| compound | symmetry | system | observed | functional | remark | result |
|---|---|---|---|---|---|---|
| trigonal SnSi5C6 | #156 | - | - | DFT (PBEsol) | - | computed widest gap near the Fermi level 0.700 eV; computed gap between filled and empty levels 0.700 eV |
| alpha-beryllium dichloride | - | - | - | rev-vdW-DF2 | - | computed widest gap near the Fermi level 6.343 eV; computed gap between filled and empty levels 6.343 eV |
| monoclinic SnSi4Ge5 | #8 | neutral point defect Sn_Ge (site 4 of 5), 30-atom supercell | - | HSE06@PBE | - | computed widest gap near the Fermi level 0.849 eV; computed gap between filled and empty levels 0.849 eV |
| ScGaAl2O6 | R3 | - | - | HSE06 hybrid DFT | - | computed widest gap near the Fermi level 6.481 eV; computed gap between filled and empty levels 6.481 eV |
| defect chalcopyrite mercury selenogallate | #82 | - | band gap = 1.8 eV (powder, 295 K, diffuse reflectance) | HSE06@PBE | - | computed widest gap near the Fermi level 1.780 eV; computed gap between filled and empty levels 1.780 eV |
| monoclinic NaMgBO3 | #15 | point defect Si_B, substitution level 1/6 | - | PBE+D3 | doubtful | computed widest gap near the Fermi level 1.219 eV |
| rutile magnesium difluoride | - | point defect Au_Mg, substitution level 1/8 | undoped MgF2 (P42/mnm): band gap = 12.4 eV (reflectance) | HSE06@PBE | doubtful | computed widest gap near the Fermi level 2.598 eV |
| hexagonal In2GaAlO6 | #187 | - | - | HSE06 hybrid DFT | - | computed widest gap near the Fermi level 3.516 eV; computed gap between filled and empty levels 3.516 eV |
| alpha-Ga4GeO8 | #12 | point defect Si_Ga (6-fold site), substitution level 1/8 | - | revPBE | - | computed widest gap near the Fermi level 1.871 eV; computed gap between filled and empty levels 0.000 eV |
| trigonal Al4SeS3 | #156 | neutral point defect Vac_S (site 1 of 3), 32-atom supercell | - | r²SCANh | - | computed widest gap near the Fermi level 1.476 eV; computed gap between filled and empty levels 1.476 eV |
| trigonal WMoS3Se | #156 | point defect Bi_Mo, dopant: Bi, 25% | - | DFT-LDA | doubtful | computed widest gap near the Fermi level 0.356 eV |
| WTe2 (tungsten(IV) telluride) | - | free-standing 2D crystal, biaxial strain ε∥ = +1% | - | HSE06 hybrid DFT | - | computed widest gap near the Fermi level 1.528 eV; computed gap between filled and empty levels 1.528 eV |